Calculated properties

## ordered Zr0.5Ti0.5N (P4/mmm, tetragonal)
r2SCAN results
remark: without LO-TO splitting
highest zone-center phonon frequency: 570 cm-1

## epsilon-iron monosilicide, P = 8 GPa
r2SCAN results
volume: 10.4 Å³/atom

## GaAlAsSb (R3m, rhombohedral)
LDA results
elastic constant C44: 32.53 GPa

## Ti (Fm-3m)
EAM (force field) results
volume: 17.9 Å³/atom
experimental value: Ti (P63/mmc): volume 17.64 Å³/atom (diffraction)